Computed values

AgCuIn2Te4 (space group I-42m), (001)-plane biaxial strain: -2% | PBEsol | volume per atom 30.8 Å³/atom
nitratine (sodium nitrate) | PBEsol | volume per atom 12.5 Å³/atom; vs observed: volume = 12.28 Å³/atom (diffraction)
CuIn2SbSe2 (space group I-4m2) | r2SCAN | volume per atom 28.0 Å³/atom
LiFeZr2O6 (space group R3) | HSE06 | volume per atom 11.5 Å³/atom